Calculated properties

Compound & Space group & Case & Method & Remark & Calculated E$_{gap}$ [eV] & expt. \\
\hline
Sc$_{2}$Ag$_{2}$Al & Cmmm & (110) face, 8.4 Å thick & DFT (LDA) & - & 0.00 & - \\
Ti$_{2}$Ni$_{2}$Al & P4/mbm & (100) face, 10.1 Å thick & HSEsol & - & 0.00 & - \\
KZnP & - & (11-20)-oriented film, thickness of about 8 Å, with substitution of the outermost K by Na & DFT-PBEsol & - & 1.50 & - \\
Hf$_{3}$Pd$_{2}$NiGaAl$_{2}$ & - & (010)-oriented film, ~12 Å thick ({10-10} of the parent hexagonal lattice) & DFT-r2SCAN & - & 0.00 & - \\
Au$_{2}$Ag$_{8}$Zn & - & (001)-oriented film, slab thickness of about 12 Å, indexed in the ordered cell, Ag atoms nearest the surface replaced with Cd & DFT-r2SCAN & - & 0.00 & - \\
monoclinic ZnAs$_{2}$ & - & - & DFT-HSE06 & - & 0.90 & band gap = 0.9 eV (298 K) \\
Ti$_{3}$Fe$_{3}$AsP$_{2}$ & P-62m & - & optB88-vdW & - & 0.00 & - \\
In$_{2}$Sn$_{2}$O$_{7}$ & C2/m & - & vdW-DF3-opt2 & - & 1.23 & - \\
MgZn$_{2}$SSe$_{2}$ & I-4m2 & - & HSE03 & - & 2.77 & - \\
TlI3 & Pnma & (001) surface, 19.1 Å film & DFT-HSE06 & - & 2.67 & - \\
NbRuP & Pnma & (001) face, 3.6 Å thick & DFT (LDA) & - & 0.00 & - \\
Mo$_{4}$S$_{5}$Se$_{2}$Te & Pm & 2D sheet, 2-layer slab & SCAN+rVV10 & - & 1.16 & - \\
K$_{2}$NaCdF$_{6}$ & I4/m & (100) face, 12.0 Å thick & DFT-HSE06 & - & 0.00 & - \\
ZrSSe & Pmn2$_{1}$ & 2D sheet, 3-layer slab & r2SCAN+D3(BJ) & - & 0.98 & ZrSSe (P-3m1): band gap = 1.46 eV (single crystal, n-type, approximate) \\
Ta5Nb2Ni6 & - & (10-11) film, about 8 Å thick (on the ordered crystal's own axes), with Mo for the outermost Nb & DFT-HSE06 & - & 0.00 & - \\
Mg$_{4}$Rh$_{3}$Cu & I4/mmm & (100) face, 8.7 Å thick & DFT-HSE06 & - & 0.00 & - \\
Ag5ZnAs & P4/mmm & - & DFT-HSE06 & - & 0.00 & - \\
ordered AgCl$_{0.5}$Br$_{0.5}$ & Fmm2 & - & PBEsol+D3(BJ) & - & 1.21 & - \\
BaIrPdO$_{6}$ & P312 & (11-20) face, 5.2 Å thick & DFT-r2SCAN & doubtful: so small a gap may close between the k-points & 0.04 & - \\
ThCr2Si2-type SrCo$_{2}$Si$_{2}$ & - & (100) face, 5.8 Å thick & DFT-HSE06 & - & 0.00 & - \\
CaPd$_{4}$In$_{2}$ & - & (100)-oriented film, ≈12-Å-thick layer, indices in the ordered crystal's lattice basis & HSEsol & - & 0.00 & - \\
Ba$_{2}$Sr$_{8}$Mg & C2/m & (110) face, 6.1 Å thick & DFT-HSE06 & - & 0.00 & - \\
Pd$_{2}$Cu$_{3}$Ga$_{8}$ & Cmmm & (010) face, 6.1 Å thick & DFT-PBEsol & - & 0.00 & - \\
Li$_{3}$LaAg$_{2}$Au$_{2}$ & C2/m & - & DFT-PBEsol & - & 0.00 & - \\
Ag$_{2}$Hg$_{6}$BiSbO$_{12}$ & R-3 & - & DFT-HSE06 & - & 1.54 & - \\
RhNi$_{4}$Cu$_{4}$ & I4/mmm & (001) face, 7.0 Å thick & DFT-HSE06 & - & 0.00 & - \\
Zn$_{8}$Se$_{4}$TeS$_{3}$ & R3m & - & B1WC & - & 1.97 & - \\
MoP & Pnma & - & HSEsol & - & 0.00 & MoP (P-6m2): band gap = 0 eV (a metal, no gap) \\
Ba$_{3}$Sr$_{3}$Sn$_{2}$PbGe$_{3}$ & C2 & - & DFT-PBEsol & - & 0.00 & - \\
Pd$_{7}$Cu$_{4}$Ga & P-3m1 & - & r2SCAN+rVV10 & - & 0.00 & - \\
InAl$_{2}$Ga$_{2}$Sb$_{5}$ & Imm2 & - & DFT-HSE06 & - & 1.03 & - \\
Pt4Zn2CdAl & Amm2 & - & DFT (LDA) & - & 0.00 & - \\